GGA-PBEsol gives Bi₅Hg₂Pb (space group No. 8) a lattice parameter a of 9.710 Å, a b-axis length of 8.878 Å, a unit cell dimension c of 6.906 Å, a volumetric mass density of 11.77 g/cm3, a mean nearest-neighbour distance of 3.117 Å and a β angle of the conventional unit cell of 128.4 degrees.
PET-OMat-S (machine-learned potential) gives CrNaSe₂ (space group No. 164) a C44 of 21.91 GPa, a νH of 0.257, a vL (polycrystal) of 4.237 km s⁻¹, a S-wave velocity of the polycrystalline material of 2.423 km s⁻¹ and a ΘD (elastic) of 289.4 K.
DFT-LDA predicts that As₃F₃Ga₄ (space group No. 8) (remark: doubtful: the cells may differ in a second way, such as a distortion that only some of them made, so their differences needn't come from the stated change) has a mh* (harmonic average over directions) of 0.118 m₀.
r²SCAN predicts that O₂Si (space group No. 9) ([010]–[001] shear strain: +3%) (remark: doubtful) has a mh* (harmonic average over directions) of 2.476 m₀.
SevenNet-l3i5 (machine-learned potential) gives Gd₃O (space group No. 182) a formation energy from the elements of -1.48 eV atom⁻¹.
DFT-LDA gives AlN (space group No. 216) an average volume per atom of 10.2 Å3/atom. Measurements on AlN (P63mc) find a volume of 10.43 Å³/atom (diffraction).
PBEsol+SOC predicts that CmO2 (space group Fm-3m) (-0.5% biaxial strain in the (111) plane) has a maximum local spin moment of 5.634 Bohr magnetons and a maximum on-site orbital magnetic moment (absolute value) of 0.656 Bohr magnetons.
r²SCAN predicts that BaZrS4 (space group C2/c) has a calculated min. direct gap of 2.201 eV.
PET-OMat-S (machine-learned potential) predicts that AuMgSb (space group No. 194) has a formation energy from the elements of -0.14 eV atom⁻¹.
GGA-PBEsol predicts that La5Y3Sb8 (space group R-3m) (+1.5% biaxial strain in the (0001) plane) has an average volume per atom of 32.1 Å3/atom.
r²SCAN predicts that W3MoGe2Si6 (space group Pm) has a distance from molybdenum to the closest atom in its first coordination shell of 2.598 Å and a maximum distance from Mo to its first-shell neighbors of 2.678 Å.
HSE predicts that CdPbSe₂ (space group No. 26) has a lattice parameter a of 4.366 Å, a b-axis length of 9.184 Å, a unit cell dimension c of 6.667 Å, a volumetric mass density of 5.933 g/cm3 and a mean nearest-neighbour distance of 2.705 Å.
DD-RSH-CAM predicts that Kr (space group No. 194) has a calculated min. direct gap of 12.58 eV. Experimentally, Kr (solid, Fm-3m) has a band gap of 11.61 eV.
r²SCAN gives Ge5Si2 (space group R3m) a mh* (harmonic average over directions) of 0.105 m₀.
DFT-LDA predicts that AgSn2Te3 (space group Immm) has a calculated E_gap of 0.00 eV.
HSE predicts that C₄TaZr₄ (space group No. 87) has a density of states N(E) averaged over approximately EF ± 0.2 eV of 0.409 states/eV per atom.